Calculated properties

compound & symmetry & system & measured & theory & remark & result \\
\hline
ZrTi3Si4 & Pm & - & - & PBE & - & V/N 15.7 Å^3/atom \\
LaScSi2O7 & C2 & -1% biaxial strain in the (001) plane & - & PET-MAD-S 1.6 (machine-learned potential) & - & total energy per atom referenced to zero strain 1.462 meV atom⁻¹; average of the two in-plane principal stresses (tension taken as positive) -1.878 GPa \\
B1 aluminum nitride & - & (111)-plane biaxial strain: +0.8% & AlN (F-43m): highest zone-centre phonon = 646 cm⁻¹ (film, infrared spectroscopic ellipsometry) & PBE+D4 & without LO-TO splitting & highest Γ-point phonon frequency 462 cm-1 \\
In3GaO6 & No. 146 & (0001)-plane biaxial strain: +1% & - & HSE06@PBE & - & calculated smallest direct gap 2.905 eV \\
Sn2GeSeTe2 & P-3m1 & -1.6% biaxial strain in the (0001) plane & - & PBE & - & average of the two in-plane principal stresses (tension taken as positive) -1.031 GPa \\
HfO2 (hafnium oxide) & No. 137 & - & HfO2 (PbCl2 type, Pnma): bulk modulus = 340 GPa & PBE & - & bulk modulus B 180 GPa \\
MoO3 (molybdenum trioxide) & No. 63 & at 4 GPa & MoO3 (α) at ambient pressure: band gap = 3.0 eV (approximate, reported values vary from 2.7 to 3.2 eV) & GW (G0W0 from PBE) & - & calculated energy band gap 0.59 eV \\
HoEuReB2 & Pnma & - & - & PBE+U & - & V/N 19.5 Å^3/atom \\
Co2PtPdNi4 & No. 47 & - & - & MACE-MPA-0 (machine-learned potential) & - & frequency of the lowest Γ-point optical mode (negative values denote imaginary frequencies) 103.0 cm-1 \\
InBNSb & P3m1 & - & - & PBEsol & - & total density of states (TDOS) at EF 0.157 states/eV per atom \\
Al4As3Sb & P3m1 & - & - & GW (G0W0 from PBE) & - & calculated smallest direct gap 1.403 eV \\
CdZnS2 & P-4m2 & -1% biaxial strain in the (110) plane & - & Stillinger-Weber (force field) & - & V/N 21.9 Å^3/atom \\
MgZnO2 & No. 156 & - & - & PBE & - & mass per unit volume 4.114 g/cm3; ⟨dNN⟩ 1.996 angstrom; lattice parameter a 3.300 angstrom; c lattice constant 5.208 angstrom; average distance from the Mg site to its 4 nearest neighbors 1.990 angstrom \\
B33 ZrNi & No. 63 & at 15 GPa & ZrNi (Cmcm) at ambient pressure: volume = 16.65 Å³/atom (diffraction) & PET-OMat-S (machine-learned potential) & - & V/N 15.3 Å^3/atom \\
WMoN3F3 & Cm & - & - & PBEsol & - & D(E) averaged from about 0.2 eV below to about 0.2 eV above EF 0.386 states/eV per atom \\
K4NaMnO4 & Pmmn & - & - & PBE+U & - & largest atomic spin magnetic moment 3.810 μB \\
BiCuCoSn & No. 156 & - & - & LDA & - & V/N 17.7 Å^3/atom \\
In8P7As & Cm & -3% biaxial strain in the (010) plane, other dimensions held & - & r²SCAN & - & ⟨dNN⟩ 2.505 angstrom; shortest center-to-vertex distance in the P coordination polyhedron 2.495 angstrom; maximum first-shell bond length around phosphorus 2.522 angstrom \\
In3Ga2AlSb6 & No. 8 & (001)-plane biaxial strain: -1.5% & - & MACE-MPA-0+D3(BJ) (machine-learned potential) & - & V/N 31.0 Å^3/atom \\
GeSnF4 & No. 129 & - & - & HSE06@PBE & - & calculated smallest direct gap 3.769 eV \\
TaGeSi & No. 153 & (11-20)-plane biaxial strain: +1% & - & PBEsol & - & D(E) averaged from about 0.2 eV below to about 0.2 eV above EF 0.395 states/eV per atom; total energy per atom referenced to zero strain 3.934 meV atom⁻¹; average of the two in-plane principal stresses (tension taken as positive) 4.215 GPa \\
FeCo3Ni3Ge & P4mm & -3.6% uniaxial strain along [100], other dimensions held & - & PBEsol & - & total magnetic moment per atom 0.88 μ_B/atom \\
BaPbHfZrO6 & No. 47 & uniaxial [010] strain of +1% & - & r²SCAN & - & total energy per atom referenced to zero strain 1.044 meV atom⁻¹; σ (uniaxial, tension positive) 2.305 GPa \\
normal spinel Mg2TiO4 & Fd-3m & at 10 GPa & - & PET-OMAD-S (machine-learned potential) & - & V/N 9.9 Å^3/atom \\
Mn2PtNi5 & No. 47 & uniaxial [100] strain of +2% & - & PBEsol & - & lattice parameter a 3.648 angstrom; unit cell dimension b 3.568 angstrom; c lattice constant 7.073 angstrom; mass per unit volume 10.79 g/cm3; ⟨dNN⟩ 2.485 angstrom; shortest center-to-vertex distance in the Pt coordination polyhedron 2.551 angstrom \\
nickeline (nickel arsenide) & No. 194 & (0001)-plane biaxial strain: -2.4%, cell clamped out of plane & - & PBE & - & ⟨dNN⟩ 2.412 angstrom; shortest center-to-vertex distance in the Ni coordination polyhedron 2.412 angstrom; maximum first-shell bond length around nickel 2.523 angstrom \\
Mg2SiO4 & P-3m1 & at 7.5 GPa & Mg2SiO4 (forsterite, Pnma) at ambient pressure: optical gap = 7.5 eV (single crystal, onset of absorption, possibly excitonic, band gap may be higher, optical transmission) & HSE06@PBE & - & calculated energy band gap 7.11 eV \\
NaBaTiBiO6 & No. 216 & at 6 GPa & - & LDA & - & calculated smallest direct gap 1.316 eV \\
β-silicon nitride & - & initialized in the P63/m phase & - & rSCAN & doubtful: it includes the strain energy of another functional's geometry & relative total energy (I-43d phase taken as zero) -97.50 meV atom⁻¹ \\
Au2AgSn2 & No. 156 & - & - & RPBE & - & V/N 24.0 Å^3/atom \\
FeSb (iron monoantimonide) & No. 194 & ferromagnetic & FeSb (P63/mmc): formation enthalpy = -10 kJ/mol & BLYP & doubtful & formation energy per atom 0.17 eV atom⁻¹ \\
Ga2Al3NP4 & No. 8 & (100)-plane biaxial strain: -1.5%, cell clamped out of plane & - & PBEsol & - & conduction-band effective mass 0.51 m₀ \\